Calculated properties

crystal  space group  case  observed  theory  remark  result
tetragonal F2Xe  I4/mmm  at 4 GPa  -  HSE06+D3  -  calculated minimum direct band gap 4.127 eV
monoclinic AgAu2FrK2Sb2  C2/m  -  -  DFT-PBEsol  -  calculated minimum direct band gap 0.673 eV
InAl3P2As2  R3m  -  -  vdW-DF2  -  calculated minimum direct band gap 1.178 eV
tetragonal BiCaPSr2  P4/mmm  at 1.5 GPa  -  HSEsol  -  calculated minimum direct band gap 0.329 eV
orthorhombic Br2IPbRb  Cmc2_1  -  -  PBE0  -  calculated minimum direct band gap 4.271 eV
monoclinic Ge3Se3SnTe  Pm  +1.12% shear strain between [010] and [100]  -  GW (G0W0 from PBE)  -  calculated minimum direct band gap 0.980 eV
scheelite-type O4RbRe  -  +1% biaxial strain in the (100) plane  -  GW (G0W0 from PBE)  -  calculated minimum direct band gap 7.234 eV
Ca4AsS2Cl  I4/mmm  -  -  TPSSh  -  calculated minimum direct band gap 2.115 eV
monoclinic As2S3  P2_1/m  -  As2S3 (phase not stated): smallest direct gap = 2.8 eV (single crystal, absorption)  SOGGA11  -  calculated minimum direct band gap 0.803 eV
Au2SiSe3  Cmc21  -  -  B1WC  -  calculated minimum direct band gap 2.380 eV
C22H12S2  P21  +4.5% shear strain between [010] and [100]  -  GW (G0W0 from PBEsol)  doubtful: the cells may differ in a second way, such as a distortion that only some of them made, so their differences needn't come from the stated change  calculated minimum direct band gap 2.757 eV
MgZn2O3  P3m1  -1.2% uniaxial strain along [11-20]  MgZn2O3 (alloy, P63mc): band gap = 3.99 eV (film, optical transmission)  DFT-r2SCAN  -  calculated minimum direct band gap 1.675 eV
monoclinic CsGaSe3  Cc  -  CsGaSe3 (monoclinic, one-dimensional chains with diselenide units, P21/c): band gap = 2.17 eV (powder, UV/vis diffuse reflectance)  AK13  -  calculated minimum direct band gap 2.863 eV
triclinic C8H26Al2N4  P-1  at 1.5 GPa  -  revM06  -  calculated minimum direct band gap 6.973 eV
orthorhombic Sc2Te3  Fddd  -  -  SCAN0  -  calculated minimum direct band gap 1.503 eV
monoclinic Cs2GeSe4SnSr  Cm  -  -  ωB97X  -  calculated minimum direct band gap 5.503 eV
orthorhombic-II HfO2  -  -  HfO2 (phase not stated): smallest direct gap = 5.9 eV  GW (G0W0 from HSE06)  -  calculated minimum direct band gap 5.212 eV; median of the optical transition energies 10.85 eV
trigonal F6Se2SiZn3  P-3m1  on the lattice of Zn3SiS2F6  -  HSE06+D3  -  calculated minimum direct band gap 4.370 eV
triclinic C6H6Ga2F2O4  P-1  -  -  ωB97X  -  calculated minimum direct band gap 9.759 eV
monoclinic C20H12N4S4  C2/c  at 2 GPa  -  GW (G0W0 from r2SCAN)  -  calculated minimum direct band gap 2.512 eV
rhombohedral Cd2Hg2MgS5  R3m  -  -  DFT-PBEsol  -  calculated minimum direct band gap 0.412 eV
Ag2ZnSnSe3Te  Cm  -  -  DFT-HSE06  -  calculated minimum direct band gap 0.588 eV; mh* (harmonic average over directions) 0.215 m_e
orthorhombic F8GaNb  Cmmm  -  -  DD-r2SCANH  -  calculated minimum direct band gap 8.145 eV
Si7Ge2Sn5  R3m  at 4 GPa  -  GW (G0W0 from r2SCAN)  -  calculated minimum direct band gap 0.647 eV
3R-MoSe2  -  -  MoSe2 (P63/mmc): smallest direct gap = 1.57 eV (300 K, A exciton transition energy, exciton binding not added)  LDA (VWN)  -  calculated minimum direct band gap 1.569 eV
BaSrZr2O6  R3m  at 10 GPa  -  DFT-HSE06  doubtful: the cell's symmetry or starting geometry may have kept it from a lower structure  calculated minimum direct band gap 4.948 eV
orthorhombic AlGaS3  Cmc2_1  -  -  PBE0  -  calculated minimum direct band gap 4.438 eV
triclinic C4H20B4F2N2O6  P-1  at 3 GPa  -  HSE06+D3(BJ)  -  calculated minimum direct band gap 5.401 eV; Hill shear modulus 8.67 GPa; VRH Young's modulus 23.54 GPa; Poisson's ratio (Voigt–Reuss–Hill average) 0.358
CF2OS  P21/c  -  -  rMS-RPBEl  -  calculated minimum direct band gap 3.561 eV
orthorhombic Cd5STe5Zn  Pmm2  -  -  DFT-HSE06  -  calculated minimum direct band gap 1.494 eV; median of the optical transition energies 5.384 eV
SrZrIrAl  F-43m  -  -  DFT-HSE06  -  calculated minimum direct band gap 1.590 eV; mh* (harmonic average over directions) 0.347 m_e
tetragonal CsLiO4Os  I-4  -  -  SOGGA11-X  -  calculated minimum direct band gap 4.304 eV